Within r²SCAN, tetragonal Co2Fe3 (I4/mmm) is found to have a magnetic moment per atom of 2.47 μB per atom.
Experiment gives NiS (R3m) a volume of 14.02 Å³/atom (diffraction). Within r²SCAN, cubic NiS (nickel(II) sulfide) (F-43m) is found to have a mean atomic volume of 15.6 Å^3/atom.
In the lab, SnMgLi2Se4 (orthorhombic) shows a band gap of 2.62 eV. Within HSE, monoclinic SnMgLi2Se4 (P2/m) is found to have a computed bandgap energy of 0.74 eV.
Within r2SCAN+rVV10, triclinic SiS2OF6 (P1) is found to have a magnetic moment per atom of 0.00 μB per atom.
tetragonal SnGaLiS4 (I-4) was studied in HSEsol, where its computed min. direct gap equals 3.40 eV and its crystal density equals 3.38 g/cm3.
Within r2SCAN+U, Cs2ZnVF6 (Fm-3m) is found to have a computed bandgap energy of 2.66 eV.
Within r²SCAN, BaSrO2 (Fd-3m) is found to have a crystal density of 5.56 g/cm3, an energy above the convex hull of competing phases of 23 meV per atom and a cohesive energy of 5.21 eV/atom.
Y5Fe2O12 (C2) was studied in r2SCAN+U, where its formation energy from the elements equals -3.07 eV/atom.
Within r²SCAN, tetragonal FeBa3S5 (I4/mcm) is found to have a magnetic moment per atom of 0.44 μB per atom.
cubic RhMg2H6 (Fm-3m) was studied in r²SCAN, where its mean atomic volume equals 7.9 Å^3/atom.
Within r²SCAN, rhombohedral InCu6Mn (R-3m) is found to have a crystal density of 8.71 g/cm3, an energy above the convex hull of competing phases of 72 meV per atom, a cohesive energy of 3.60 eV/atom and a total density of states (TDOS) at E_F of 0.30 per eV per atom.
monoclinic LiNiO2 (lithium nickel oxide) (P21/c) was studied in r2SCAN+rVV10, where its mean atomic volume equals 8.2 Å^3/atom.
c-sodium tetraselenophosphate was studied in G0W0@r2SCAN, where its min. E_g^dir (G0W0, r2SCAN start) equals 2.96 eV and its r2SCAN-based G0W0 direct–fundamental gap difference equals 0.00 eV.
Experiment gives FeF3 (D0_12, R-3c) a formation enthalpy of -1041.8 kJ/mol, or -2.6994 eV/atom (298 K). hexagonal FeF3 (iron(III) fluoride) (P63/mmc) was studied in r2SCAN+U, where its formation energy from the elements equals -2.48 eV/atom.
In the lab, Hg5O4Cl2 (pinchite, Ibam) shows a density of 9.5 g/cm³ (natural mineral specimen, specific gravity). monoclinic Hg5O4Cl2 (C2/m) was studied in r2SCAN+D4, where its crystal density equals 8.54 g/cm3.
Within r²SCAN, MgMnZn4 (F-43m) is found to have a crystal density of 6.23 g/cm3, an energy above the convex hull of competing phases of 14 meV per atom, a cohesive energy of 1.93 eV/atom and a total density of states (TDOS) at E_F of 0.22 per eV per atom.
Within r2SCAN+U, tetragonal Tc2OsCrSr4O12 (P4/m) is found to have a crystal density of 6.71 g/cm3 and an energy above the convex hull of competing phases of 7 meV per atom.
tetragonal RbNbO3 (rubidium niobate) (P4mm) was studied in r2SCAN+rVV10, where its computed min. direct gap equals 2.82 eV.
orthorhombic Cs2O2 (cesium peroxide) (Immm) was studied in r2SCAN+rVV10, where its computed bandgap energy equals 2.09 eV.
tetragonal Zn4KAs3 (P4/mmm) was studied in HSE, where its computed min. direct gap equals 0.82 eV.
As measured, HgSe (F-43m) has a volume of 27.98 Å³/atom (diffraction). Within r²SCAN, tetragonal HgSe (mercury selenide) (I4) is found to have a mean atomic volume of 38.8 Å^3/atom.
trigonal NiSeI (P3m1) (double counting: following, kelvin: 600) was studied in PBEsol+DMFT at 600 K, paramagnetic, where its energy gap from paramagnetic DMFT equals 0.0 eV, its DFT+DMFT mass enhancement factor equals 1.3, its γ per formula unit (DMFT) equals 6.9 mJ/(mol K²), its largest long-lived local moment along one axis in paramagnetic DMFT equals 0.2 μB and its maximum root-mean-square z component of the instantaneous local moment in DMFT equals 1.05 μB.
When BiSI (Pnma) is measured, the density is 6.87 g/cm³ (298 K, X-ray). demicheleite-(I) (bismuth sulfoiodide) (Pnma) was studied in r²SCAN, where its crystal density equals 6.22 g/cm3, its energy above the convex hull of competing phases equals -11 meV per atom and its cohesive energy equals 2.65 eV/atom.
Within r2SCAN+U, tetragonal MnRb2OF4 (P4/mmm) is found to have a crystal density of 3.74 g/cm3 and an energy above the convex hull of competing phases of 22 meV per atom.